Calculated properties

LaYO3 (P3m1), uniaxial strain ∥ [0001]: +0.75%
functional: PET-OMAD-S+D3(BJ) (machine-learned potential)
lowest zone-centre optic mode frequency (negative when imaginary): 142.6 1/cm

Zn4GeSi3N8 (P-4), +0.8% biaxial strain in the (110) plane
functional: r2SCAN meta-GGA
atomic volume: 10.6 A^3/atom

ordered W0.5Mo0.5Te2 (P-3m1), (0001) in-plane biaxial strain of -1.5%
functional: rev-vdW-DF2
unit-cell parameter a: 3.482 Å
c-axis length: 28.39 Å
crystal density: 8.804 g/cm3
mean distance to the closest neighbouring atom: 2.725 Å
minimum first-shell coordination distance d_min of W: 2.728 Å
distance from tungsten to the furthest atom in its first coordination sphere: 2.728 Å

GaAlNSb (Pmm2)
functional: r2SCAN meta-GGA
density of states within about 0.2 eV of the Fermi energy: 0.295 states/eV per atom
average Fermi velocity: 7.991 10⁵ m/s

InTe (Pnnm)
functional: GGA-PBE
crystal density: 5.980 g/cm3
mean distance to the closest neighbouring atom: 2.895 Å
unit-cell parameter a: 5.063 Å
unit cell dimension b: 11.81 Å
c-axis length: 4.502 Å
average Te-site bond length (3 nearest neighbors): 2.924 Å
lab value: InTe (I4/mcm): density = 6.29 g/cm³ (298 K)

InS, isolated sheet, uniaxial ΔL/L_0 = -0.75% along the in-plane direction orthogonal to a shortest lattice vector
functional: TPSS
CBM depth below vacuum: 4.27 eV

InGaO3 (R-3), (0001) in-plane biaxial strain of +1%
functional: SevenNet-l3i5+D3(BJ) (machine-learned potential)
remark: without LO-TO splitting
highest optical phonon frequency at Γ: 618 1/cm

NaCoTiO4 (Pnma)
functional: PBE+U
calculated band gap on the k-point mesh, which may exceed the true gap (0 if below 0.1 eV): 1.81 eV

SnPbO2 (Cmc21), (001) in-plane biaxial strain of +3%
functional: vdW-DF-C09
remark: doubtful
hole effective mass (harmonic mean over directions): 1.924 m_e

Sr2Hf7O16 (R-3), (0001) in-plane biaxial strain of -1.5%
functional: MACE-MPA-0 (machine-learned potential)
atomic volume: 12.5 A^3/atom

MgZnSSe (P3m1)
functional: GW (G0W0 from PBE)
calculated bandgap energy: 3.14 eV

CrAsSe4, isolated sheet, biaxial in-plane strain ε = -1.5%
functional: DFT-LDA
total magnetic moment per atom: 0.30 μ_B/atom

NiCu7 (C2/m), +1.2% biaxial strain in the (001) plane
functional: DFT-LDA
density of states within about 0.2 eV of the Fermi energy: 0.359 states/eV per atom
strain energy E_s: 3.585 meV per atom
average in-plane normal stress (+ tensile, − compressive): 4.356 GPa

Ge2SeCTe5 (P3m1)
functional: GGA-PBE
remark: doubtful
density of states within about 0.2 eV of the Fermi energy: 0.238 states/eV per atom

cubic perovskite CsHgF3, (001) in-plane biaxial strain of +2.4%
functional: GGA-PBE
strain energy E_s: 6.007 meV per atom
average in-plane normal stress (+ tensile, − compressive): 1.805 GPa

B7N4P3 (R3m), (0001) in-plane biaxial strain of +1.5%
functional: GFN1-xTB (tight binding)
strain energy E_s: 6.130 meV per atom
average in-plane normal stress (+ tensile, − compressive): 7.494 GPa

Ti3S5Te, isolated sheet
functional: GGA-PBE
mean distance to the closest neighbouring atom: 2.453 Å
vertical height h between the lowest and highest atoms: 3.258 Å
unit-cell parameter a: 5.992 Å
average Ti-site bond length (5 nearest neighbors): 2.425 Å

Pd (Fm-3m)
functional: DFT-LDA
atomic volume: 14.1 A^3/atom
lab value: volume = 14.71 Å³/atom (diffraction)

ScTaO4 (P-4m2)
functional: GGA-PBEsol
atomic volume: 10.4 A^3/atom

CdZn3S3Se (P3m1), +4.5% biaxial strain in the (0001) plane
functional: vdW-DF
calculated smallest valence-to-conduction band gap at the same k-point: 1.137 eV

klockmannite CuSe (P63/mmc), +2.4% biaxial strain in the (0001) plane
functional: PET-OMAD-S (machine-learned potential)
atomic volume: 20.1 A^3/atom
lab value: unstrained CuSe (P63/mmc): volume = 19.31 Å³/atom (diffraction)

ordered Sn0.2Ge0.8Te (Cm)
functional: PET-OMAD-S (machine-learned potential)
atomic volume: 27.0 A^3/atom

HfSnS2Se2, isolated sheet
functional: GGA-PBE
WF: 5.98 eV

Ti2Ru4RhAl3 (P4mm), (110) in-plane biaxial strain of -0.75%
functional: SCAN
density of states within about 0.2 eV of the Fermi energy: 0.453 states/eV per atom

Pb3CdSSe3 (R3m), (0001) in-plane biaxial strain of +1%
functional: PET-OMAD-S (machine-learned potential)
strain energy E_s: 1.089 meV per atom
average in-plane normal stress (+ tensile, − compressive): 0.657 GPa

GeBiSbTe4, isolated sheet
functional: GGA-PBEsol
unit-cell parameter a: 4.226 Å
mean distance to the closest neighbouring atom: 2.971 Å
vertical height h between the lowest and highest atoms: 11.04 Å
minimum first-shell coordination distance d_min of Ge: 2.807 Å
distance from germanium to the furthest atom in its first coordination sphere: 2.807 Å

Ca2AuN (Fm-3m), P = 2.5 GPa
functional: GGA-PBE
calculated smallest valence-to-conduction band gap at the same k-point: 0.433 eV

ZnFeO2 (P4/mmm)
functional: r2SCAN meta-GGA
density of states at the Fermi level: 0.599 states/eV per atom
average Fermi velocity: 2.123 10⁵ m/s
spin polarisation near the Fermi level: -97.83 %
highest spin magnetic moment among all atomic sites: 3.498 μB

NaLaSn2O6 (Fm-3m), at 5 GPa
functional: SevenNet-0+D3(BJ) (machine-learned potential)
atomic volume: 12.9 A^3/atom

Fe (Fm-3m)
functional: PET-OMat-S (machine-learned potential)
longitudinal wave speed c_L in a polycrystal: 5.190 km/s
transverse sound velocity v_t of the polycrystalline aggregate: 3.336 km/s
Debye temperature from elastic constants: 500.8 K
lab value: Fe (Im-3m): longitudinal speed of sound = 5.85 km/s (293 K, isotropic solid), Debye temperature = 460 K (calorimetric, fit at T near theta/2); Fe (phase not stated): transverse speed of sound = 3240 m/s (polycrystal, 293 K, isotropic, unbounded solid)

Fe3Co2Ni (P4/mmm), (001) in-plane biaxial strain of -3%
functional: PET-OMat-S (machine-learned potential)
strain energy E_s: 2.735 meV per atom
average in-plane normal stress (+ tensile, − compressive): -0.467 GPa

Ti3W3Al2C4 (P3m1)
functional: PET-OMat-S (machine-learned potential)
C44: 130.9 GPa
polycrystalline Poisson's ratio ν (Hill average): 0.250
longitudinal wave speed c_L in a polycrystal: 6.186 km/s
transverse sound velocity v_t of the polycrystalline aggregate: 3.569 km/s
Debye temperature from elastic constants: 507.6 K